When orthorhombic La₄O₄Se₃ in Amm2, #38 is calculated with r²SCAN, the formation enthalpy is -3.14 eV/atom.

When TlCa12Bi7Ge12O48 in R-3 is calculated with r2SCANh, the mean atomic volume is 13.5 Å^3/atom.

We ran r2SCAN+rVV10 on rhombohedral CdZnTeSe in R3m, #160 and found that its bulk modulus B is 53 GPa.

We ran r²SCAN on cubic HoPt₇ in Fm3̄m, #225 and found that its bulk modulus B is 227 GPa.

We ran r2SCAN+rVV10 on orthorhombic CsLaMgTe₃ in Cmcm, #63 and found that its density is 4.73 g cm⁻³, its energy above the convex hull of competing phases is 8 meV/atom and its atomization energy per atom is 3.91 eV/atom.

When a (112)-oriented tetragonal Fe₃Co₄Ga surface in P4/mmm, #123 is calculated with r²SCAN, the specific surface energy is 2.51 J/m2.

When a (120)-oriented orthorhombic YRhO₃ surface in Pnma, #62 is calculated with r2SCAN+rVV10, the specific surface energy is 2.38 J/m2.

We ran r2SCAN+U on ZnNiO2 in R-3m and found that its mean atomic volume is 9.4 Å^3/atom.

When Nd3TaO7 in Cmcm is calculated with DD-r2SCANH (remark: 4f levels left out), the bandgap difference (lowest direct − fundamental, DD-r2SCANH) is 0.00 eV.

We ran r2SCAN+rVV10 on tetragonal KAgO in I4/mmm, #139 and found that its elongation of the equilibrium morphology is 1.03, its particle flatness (Wulff model) is 1, its relative area of the most exposed facet family in the Wulff construction is 65 %, its weighted surface energy of the Wulff shape is 0.39 J/m2, its formation energy E_f of 5 nm NPs is -0.810 eV/atom and its ECS sphericity is 0.828.

We ran RPBE on orthorhombic calcium scandium oxide in Pnma, #62 (compare: mixture) and found that its V_0 (RPBE) is 12.36 Å^3/atom and its ΔE_f (RPBE) is -3.186 eV/atom. Experimentally, it has a volume of 11.80 Å³/atom (diffraction).

When Pu8P4HCl8 in R3m is calculated with r2SCAN+rVV10, the mean atomic volume is 25.1 Å^3/atom.

When sodium at an interstitial site in β-zirconium monosilicide is calculated with r²SCAN, the single-atom sodium binding energy in the host is -6.27 eV, the single-Na insertion potential is -6.27 V, the V(host + one Na atom) − V(host) is 19.3 Å³ and the change in total magnetic moment of the cell on adding one Na atom is 0.00 Bohr magnetons.

When AuBe5-type ZrCu₅ is calculated with r2SCAN+rVV10, the density is 8.65 g cm⁻³, the energy above the convex hull of competing phases is 1 meV/atom, the atomization energy per atom is 4.58 eV/atom and the DOS at the Fermi level is 0.63 per eV per atom.

When hydrogen at an interstitial site in triclinic Sb₁₆Se₂₁S₃ in P1̄, #2 is calculated with the study of a defect in DD-RSH-CAM (on r2SCAN+rVV10's structures), the defect acceptor ionization energy E_A − E_V from DD-RSH-CAM is 1.01 eV, the distance of the deepest charge transition level from the closer band edge, calculated with DD-RSH-CAM is 0.42 eV and the H_i donor transition level below the CBM, calculated with DD-RSH-CAM is 0.42 eV.

We ran GGA-PBEsol on ZrTiC2 in R-3m and found that its magnetic moment is 0.00 Bohr magnetons per atom.

We ran GGA-PBEsol on YCu8Ga7O16 in C2/m and found that its density is 6.12 g cm⁻³ and its energy above the convex hull of competing phases is 45 meV/atom.

When orthorhombic C₂N₂S in Cmce, #64 is calculated with HSE, the calculated band-gap energy is 5.04 eV.

We ran r2SCAN+U+rVV10 on monoclinic ZrVO₄ in P2/c, #13 and found that its mean atomic volume is 10.3 Å^3/atom.

When orthorhombic Cr₃BO₆ in Pnma, #62 is calculated with r²SCAN, the formation enthalpy is -2.46 eV/atom.

We ran r²SCAN on orthorhombic strontium thioaluminate in Cccm, #66 and found that its bulk modulus B is 40 GPa.

We ran r2SCAN+U+rVV10 on K3V3O8 in P-3m1 and found that its formation enthalpy is -2.44 eV/atom.

When a (112̄)-oriented monoclinic europium(II) thiosilicate surface in P2₁/m, #11 is calculated with r²SCAN, the specific surface energy is 0.46 J/m2.

We ran GGA-PBEsol on a (113̄)-oriented monoclinic SrCaCrNbO₆ surface in Pc, #7 and found that its specific surface energy is 1.38 J/m2.

We ran r²SCAN on orthorhombic Sc₆Co₅ in Immm, #71 and found that its formation enthalpy is -0.21 eV/atom.

When triclinic Cu₂HgO₄ in P1̄, #2 is calculated with r2SCAN+rVV10, the magnetic moment is 0.00 Bohr magnetons per atom.

We ran r2SCAN+rVV10 on a (210)-oriented orthorhombic AgHg₂BS₄ surface in Pmn2₁, #31 and found that its specific surface energy is 0.38 J/m2.

When a (100)-oriented tetragonal Ca₁₆HfGe₁₅N₃₂ surface in I4̄, #82 is calculated with r²SCAN (remark: perhaps lowered by a distortion), the specific surface energy is 2.33 J/m2.

When double perovskite barium nickel tungstate is calculated with r²SCAN, the density is 7.75 g cm⁻³, the energy above the convex hull of competing phases is -30 meV/atom and the atomization energy per atom is 6.00 eV/atom.

When a (111)-oriented cubic Al₃Si surface in Pm3̄m, #221 is calculated with r²SCAN, the specific surface energy is 0.71 J/m2.

We ran r2SCAN+D4 on Al2Te4O11 in P1 and found that its formation enthalpy is -1.67 eV/atom.

We ran r2SCAN+rVV10 on indium monoantimonide (ISPIN = 1) and found that its mean atomic volume is 34.6 Å^3/atom. When InSb (F-43m) is measured, the volume is 34.12 Å³/atom (diffraction).